Calculated properties

formula; symmetry; functional; remark; volume per atom [Å^3/atom]; measured
AgBSe2; I-42d; HSE06; -; 19.0; -
Nb3Te4; P63/m; r2SCAN; -; 26.4; volume = 25.69 Å³/atom (diffraction)
tetragonal MgAg2SiTe4; I-42m; optB88-vdW; -; 31.9; -
tetragonal Sr2Ti2Bi2OF2; I4/mmm; LDA; -; 19.3; -
monoclinic Ag4Al3GaS8; C2; PBEsol; doubtful: it relaxed to a cell whose proportions differ from the given one's by over 8%; 20.7; -
orthorhombic Ni10As2Te3Se; Amm2; r2SCAN+D3(BJ); -; 15.5; -
rhombohedral BaBiO3; R-3; r2SCAN+rVV10; -; 16.4; volume = 16.58 Å³/atom (diffraction)
tetragonal Sc3Ir2Sn; P4/mmm; PBEsol; -; 18.2; -
rhombohedral Ba3Ru2O8; R-3m; CHGNet 0.3.0 (machine-learned potential); -; 17.6; -
triclinic HfZr3Fe4Cu2; P1; r2SCAN+rVV10; -; 15.2; -
tetragonal NiBi4; P4/nbm; SevenNet-0 (machine-learned potential); -; 28.7; -
trigonal Ag2BaFeV2O8; P-3m1; MACE-MPA-0 (machine-learned potential); -; 14.6; -
cubic Ti6In2Se; Fm-3m; TM; -; 18.6; -
orthorhombic Zr2Nb2BiSb; Cmcm; r2SCAN+SOC; -; 21.8; -
tetragonal La4Cu6ZnCdSn8; I-42m; PBEsol; -; 21.6; -
orthorhombic Ba4Y4Sb3As; Amm2; MACE-MPA-0 (machine-learned potential); -; 35.1; -
monoclinic Sr2Sb2O2Te3; C2/m; PBEsol; -; 26.4; -
orthorhombic LiOH; Ama2; AM05; -; 7.8; LiOH (P4/nmm): volume = 9.08 Å³/atom (diffraction)
tetragonal Ti2NbVPt12; I4/mmm; MACE-MPA-0 (machine-learned potential); -; 15.5; -
tetragonal KN3; -; WC; -; 16.3; volume = 16.62 Å³/atom (diffraction)
CaNbO4; P-1; r2SCAN; -; 14.2; -
monoclinic InSbSe; Cm; rev-vdW-DF2; -; 33.7; -
orthorhombic CsNa2TaSe2S2; Fmm2; PBEsol; -; 29.6; -
tetragonal Sc3Se; I-4; r2SCAN; -; 21.2; -